RuCoPtSi6 (Cmcm) / MACE-MPA-0 (machine-learned potential) / volume: 15 Å³ per atom
chalcopyrite BeSiN2 (I-42d), at 2.5 GPa / PBE / volume: 8 Å³ per atom; vs experimental value: BeSiN2 (Pna21) at ambient pressure: volume 8.36 Å³/atom (diffraction)
ThCr2Si2-type Co2BaAs2 / PBE / volume: 20 Å³ per atom
Mn2ZrO4 (P4322) / PBE+U / volume: 13 Å³ per atom
Fe (I4/mmm), +2.4% uniaxial strain along [001] / LDA / volume: 10 Å³ per atom; vs experimental value: unstrained Fe (Im-3m): volume 11.76 Å³/atom (298 K, diffraction)
ScInGa2O6 (Cm), +1% biaxial strain in the (001) plane / PBE / volume: 13 Å³ per atom
corundum-type In2S3, +2% biaxial strain in the (10-10) plane / PET-OMat-S+D3(BJ) (machine-learned potential) / volume: 23 Å³ per atom; vs experimental value: unstrained In2S3 (R-3c): volume 21.83 Å³/atom (diffraction)
Al2Zn3Pd3 (Pmm2), at 6 GPa / PBE / volume: 14 Å³ per atom
Ga9In2YN12 (P1), +3% biaxial strain in the (010) plane / MACE-MPA-0 (machine-learned potential) / volume: 13 Å³ per atom
Ta3CN2 (C2/m), +1% uniaxial strain along [100] / PET-OMAD-S (machine-learned potential) / volume: 11 Å³ per atom
SiGe (P63/mmc), at 2 GPa / PET-OMat-S (machine-learned potential) / volume: 18 Å³ per atom
NbScO4 (P-4m2) / PBE / volume: 11 Å³ per atom
corundum-type Ga2O3, at 1.5 GPa / SevenNet-l3i5+D3(BJ) (machine-learned potential) / volume: 10 Å³ per atom; vs experimental value: Ga2O3 (C2/m) at ambient pressure: volume 10.44 Å³/atom (273 K, diffraction)
NbTaLi2O6 (P4mm) / PBEsol / volume: 12 Å³ per atom
ordered Sn0.6Ge0.4 (P4/mbm) / PBE / volume: 25 Å³ per atom
FeSrNC2 (P4/mmm) / PBE / volume: 13 Å³ per atom